PBEsol gives AgNi in P4/mmm a calculated density of 10.28 g cm⁻³, an avg. NN distance rNN of 2.657 angstrom, a unit-cell parameter a of 2.697 angstrom, a unit-cell edge length c of 3.699 angstrom and an average of the 12 shortest interatomic distances from the Ni site of 2.670 angstrom.
SevenNet-0 (machine-learned potential) gives rhombohedral HfZr₃VO₁₀ in R3m, rhombohedral a Voigt–Reuss–Hill shear modulus of 86.60 GPa, an E_VRH of 230.1 GPa, an elastic stiffness c11 of 341.4 GPa, an elastic stiffness c12 of 162.2 GPa, an elastic stiffness c13 of 178.0 GPa and an elastic stiffness c33 of 293.0 GPa.
HSE06 gives trigonal FeCo₉Pd₂ in P3m1, trigonal a ΔEf of -0.1 eV atom⁻¹.
PBEsol gives tetragonal Cs₂TlCl₅ in I4mm, tetragonal a B0 of 10 GPa.
rev-vdW-DF2 gives trigonal AlGeTe₃ in P3̄1m, trigonal (remark: doubtful) an average electron effective mass of 0.10 m0.
SCAN+rVV10 gives Fe6Cu3PdNi2 in P4/mmm (remark: doubtful: it includes the strain energy of another functional's geometry) a ΔEf of 0.0 eV atom⁻¹.
r2SCAN+rVV10 predicts that rhombohedral C₄Cl₃CoO₄Ge in R3, rhombohedral (under 2 GPa pressure) (remark: doubtful) has a mh* (harmonic average over directions) of 6.321 m0.
EAM (force field) predicts that tetragonal FeCo₂Al₃ in I4/mmm, tetragonal has a B0 of 128 GPa.
PBEsol gives tetragonal LiHg₂TlSe₄ in I4̄2m, tetragonal a Voigt–Reuss–Hill shear modulus of 11.93 GPa, an E_VRH of 32.42 GPa, an elastic stiffness c11 of 45.60 GPa, an elastic stiffness c12 of 34.03 GPa, an elastic stiffness c13 of 33.96 GPa and an elastic stiffness c33 of 49.73 GPa.
PET-OMAD-S (machine-learned potential) gives tetragonal Pb₄GeS₅ in I4, tetragonal ((001) biaxial strain, ε = -0.8%) an atomic volume of 24 Å³/atom.
AM05 predicts that cubic Cs₄MoS₄ in P4̄3m, cubic (cell parameters taken from Rb₄MoS₄) has a highest spin moment of any atom of 1.358 μB.
HISS gives trigonal NbMoSi₂C₄ in P3m1, trigonal a density of electronic states g(E) within roughly 0.2 eV on either side of the Fermi level of 0.301 states/eV per atom.
In experiments on MgTe (F-43m), the band gap is 3.6 eV. MS2 predicts that zincblende magnesium telluride has a calculated minimum direct band gap of 3.178 eV.
HSEsol gives monoclinic Fe₃Co₆Ni₂Pd₄ in Cm, monoclinic (67% unlike-species pairs, Cm ordering) a net magnetic moment μ of 1.6 μB per atom.
HSE06 gives Sc4BiSe3 in Pmmm (-1.2% uniaxial strain along [010]) a calculated band gap of 0.0 eV.
HSE06 predicts that orthorhombic Ru₂CoAgAl₆ in Amm2, orthorhombic has an atomic volume of 14 Å³/atom.